| crystal | symmetry | system | method | remark | result | measured |
|---|---|---|---|---|---|---|
| ordered ZnS₀.₂₅Se₀.₅Te₀.₂₅ | Cm | - | SevenNet-0 (machine-learned potential) | - | shear modulus (Hill average) 19.18 GPa; Young's modulus (Hill average) 51.63 GPa; Poisson's ratio (Hill average) 0.346; longitudinal speed of sound in a polycrystal 4.048 km/s; transverse speed of sound in a polycrystal 1.963 km/s; elastic Debye temperature 227.2 K | - |
| As₂CdCuHgO₈ | P1 | - | HSE06 | - | net magnetic moment 0.08 μB per atom | - |
| Al₃Pd₂Sn | Pn-3m | - | PBEsol | - | formation energy -0.55 eV per atom | - |
| Cl₆In₂LaNa | R3 | - | LAK | - | hole mass (harmonic mean over directions) 3.282 m_e | - |
| Ca₂CdO₃ | Immm | - | r2SCAN | - | volume 14.3 Å³ per atom | - |
| CaC2N2Se2 | C2/c | - | MACE-MPA-0+D3(BJ) (machine-learned potential) | - | formation energy -0.38 eV per atom | - |
| O₈PbSr₆ | Fm-3m | - | MACE-MPA-0 (machine-learned potential) | - | lowest optical phonon at the zone centre (negative if imaginary) 68.73 cm⁻¹ | - |
| Cd₃Hg₃Se₅Te | P3m1 | - | PBEsol | - | shear modulus (Hill average) 14.37 GPa; Young's modulus (Hill average) 39.30 GPa; elastic constant C11 73.80 GPa; elastic constant C12 40.21 GPa; elastic constant C13 35.05 GPa; elastic constant C33 77.98 GPa | - |
| Ga₄O₇Sr | C2/c | +1.6% [001] uniaxial strain | HSE06 | - | calculated band gap 4.38 eV | - |
| zirconium nitride (ZrN) | R3m | - | PBEsol | - | resistivity times mean free path, ρλ (along c) 53.78 10⁻¹⁶ Ω m² | - |
| AgS₂Sc | P-3m1 | - | LDA | - | lowest optical phonon at the zone centre (negative if imaginary) 59.20 cm⁻¹ | - |
| SSc₂ | P-3m1 | - | PBEsol | - | resistivity times mean free path, ρλ (in the basal plane) 20.51 10⁻¹⁶ Ω m²; resistivity times mean free path, ρλ (along c) 19.25 10⁻¹⁶ Ω m² | - |
| Mg3Zn3S2Te3Se | Cm | - | rev-vdW-DF2 | - | calculated smallest direct gap 1.404 eV | - |
| Br₃Cs₂Rb | P-3m1 | - | AM05 | doubtful: it includes the strain energy of another functional's geometry | formation energy -1.82 eV per atom | - |
| SnTiS2Se2 | C2 | - | PET-OMAD-S (machine-learned potential) | doubtful: it relaxed to a cell whose proportions differ from the given one's by over 8%; without LO-TO splitting | highest zone-center phonon frequency 427 cm⁻¹ | - |
| Cd3HgTe4 | R3m | +2.25% uniaxial strain along [1-100] | PBEsol+D3(BJ) | - | volume 33.5 Å³ per atom | - |
| CaPtNiGa2 | I-4m2 | - | PBEsol | - | volume 17.1 Å³ per atom | - |
| MoS₃TaTe | P3m1 | - | OFR2 | - | net magnetic moment 0.13 μB per atom | - |
| SrMnGe | P4/nmm | - | optB88-vdW | - | density of states within about 0.4 eV of the Fermi level 0.734 states/eV per atom; spin polarisation near the Fermi level -25.09 %; largest spin moment on one atom 2.213 μB | ordered moment = 3.29 μB (for Mn, at a low temperature, by neutron diffraction) |
| SrNiBr6 | R-3m | on the lattice of RaNiBr6 | MVS | - | density of states within about 0.2 eV of the Fermi level 0.438 states/eV per atom | - |
| Ag₃AuSc₂ | P4mm | - | PBEsol | - | elastic constant C33 199.4 GPa; elastic constant C44 56.60 GPa; Poisson's ratio (Hill average) 0.327 | - |
| Ge₃SiVW | Amm2 | - | PBEsol | - | longitudinal speed of sound in a polycrystal 6.282 km/s; transverse speed of sound in a polycrystal 3.908 km/s; elastic Debye temperature 529.4 K | - |
| rhombohedral barium titanate | - | - | PET-OMAD-S (machine-learned potential) | - | volume 12.8 Å³ per atom | volume = 12.84 Å³/atom (diffraction) |
| ordered Cs₀.₅Rb₀.₅NaTiO₃ | Amm2 | +1.2% [100] uniaxial strain | r2SCAN | - | volume 15.4 Å³ per atom | - |